DFT results

When Ce$_2$W$_3$O$_{12}$ (space group No. 15) is calculated with r²SCAN+U shifted to the HSE06 gap, the refractive index in the long-wavelength limit is 1.96, the clamped-ion dielectric permittivity ε(∞) is 3.84, the RI at 589 nm is 2.00, the long-wavelength Δn is 0.049, the double refraction for 589 nm light is 0.052 and the Abbe's number is 33.

When La$_2$O$_2$(SeO$_4$) (space group No. 15) is calculated with r2SCAN meta-GGA, the E(VB) − E(VB−1) is 0.00 eV.

When CaPd$_5$Au$_2$ (space group No. 139) is calculated with r2SCAN meta-GGA, the CIE 1976 lightness is 78, the a* is 2, the yellowness (b*) is 2 and the chroma in the CIE L*a*b* colour space is 3.

When iridium-193 Mössbauer spectra of YZrIr$_2$Ga$_4$ (space group No. 38) is calculated with r2SCAN meta-GGA, the site-averaged isomer shift δ$_{IS}$ (rel. to Ir metal) is 0.40 mm/s.

We ran r2SCAN meta-GGA on Nb$_2$Mn (space group No. 139) and found that its elastic stiffness C11 is 346 GPa, its elastic stiffness C12 is 146 GPa, its elastic stiffness C13 is 149 GPa, its elastic stiffness C33 is 307 GPa, its elastic stiffness C44 is 71.3 GPa and its elastic stiffness C66 is 56.4 GPa.

When As$_2$P (space group No. 1) is calculated with r2SCAN meta-GGA, the formation energy from the elements is 0.06 eV atom⁻¹.

We ran r²SCAN+rVV10 on RbKPdCl$_4$ (space group No. 47) and found that its formation energy from the elements is -1.66 eV atom⁻¹.

When barium fluorotitanate (space group No. 225) is calculated with HSE06 hybrid DFT, the computed bandgap energy is 7.20 eV.

When Ba$_4$LaNb$_3$O$_{12}$ (space group No. 42) is calculated with r2SCAN meta-GGA, the relative change in magnetic moment per unit volumetric strain, (dM/M)/(dV/V) is 2.10 and the bulk modulus is 137 GPa.

When MnUI$_6$ (space group No. 162) is calculated with r²SCAN+U+rVV10, the Mn–I nearest-neighbor distance is 2.92 Å and the U–I nearest-neighbor distance is 3.01 Å.

When Y$_2$IrPt$_3$Al$_4$ (space group No. 115) is calculated with r2SCAN meta-GGA, the Y 4d orbital occupancy per atom is 1.9, the occupied Y 4d band center relative to the Fermi level is -2.70 eV, the Ir 5d orbital occupancy per atom is 8.2, the occupied Ir 5d band center relative to the Fermi level is -2.95 eV, the Pt 5d orbital occupancy per atom is 9.0 and the occupied Pt 5d band center relative to the Fermi level is -4.08 eV.

When cubic Laves phase ScFe$_2$ is calculated with r2SCAN meta-GGA, the reflectivity for light of wavelength 450 nm is 53 %, the reflectivity for light of wavelength 550 nm is 58 %, the reflectivity for light of wavelength 633 nm is 61 % and the reflectivity for light of wavelength 650 nm is 61 %.

When K2Ti4O9 (space group C2/m) is calculated with HSE06 hybrid DFT, the computed smallest direct gap is 4.88 eV and the computed band-gap energy (incl. SOC) is 4.81 eV. Experimentally, K2Ti4O9 (C2/m) has a band gap of 3.54 eV (optical absorption edge).

We ran HSE06 hybrid DFT on KNaPrTaO$_5$ (space group No. 129) (remark: 4f levels left out) and found that its computed smallest direct gap is 4.91 eV, its computed band-gap energy (incl. SOC) is 4.91 eV and its computed direct band gap with SOC is 4.91 eV.

We ran r²SCAN+rVV10 on monoclinic PrTl3S3 (space group P21/m) and found that its average volume per atom is 30.3 A^3/atom.

We ran r2SCAN meta-GGA on Sr3PdSn3Ge2 (space group P-62m) and found that its G-modulus is 19.9 GPa, its Young's modulus (Y) is 53.2 GPa, its transverse contraction ratio is 0.33, its theoretical density is 6.14 g/cc, its bulk modulus is 53.0 GPa and its universal anisotropy factor A$_U$ is 3.2.